Simulation summary

Calculations on the (001) surface of Au [I4/mmm] (8.6 Å film) with PBE (remark: doubtful: it includes the strain energy of another functional's geometry) yield a surface energy of 0.97 J/m2. In experiments on Au (Fm-3m), the mean surface energy is 1.39 J/m² (polycrystal).
Calculations on the (10-10) surface of ZrTi2 [P6/mmm] (12.1 Å film) with PBEsol yield a computed band gap of 0.00 eV.
With HSE06, we obtain for the (100) surface of Pb2SnSe3 [I4/mmm] (8.6 Å film) a computed smallest direct gap of 1.459 eV. In experiments on Pb2SnSe3 (alloy, Fm-3m), the band gap is 0.1 eV (film, doped, 2 K, infrared Landau-level magneto-spectroscopy).
With LDA, we obtain for Hg substituting for Li in LiAlPI [R3m] (1 in 7) a lattice constant a of 4.220 Å, a lattice constant c of 19.62 Å, a mean distance from the doped site to its 3 nearest neighbours of 2.525 Å and a change in volume per atom of 2.818 %.
Calculations on a sheet of SnMoS2Se2 [Cm] (1 layer) with LDA yield a work function of 5.68 eV.
Calculations on the (1 1 0) face of MgO (film 22.3 angstroms in thickness) with r2SCAN yield an ionization energy of 4.83 eV. In experiments on MgO (Fm-3m), the ionisation energy is 6.7 eV (MIES).
Calculations on the (0 1 0) face of TaWGeSi3 [Amm2] (film 6.9 angstroms in thickness) with PBE (remark: doubtful: it includes the strain energy of another functional's geometry) yield a surface energy of 2.13 J/m2.
With PBEsol, we obtain for Ga4AlAsP3Sb [Cm] an energy of formation of -0.33 eV/atom.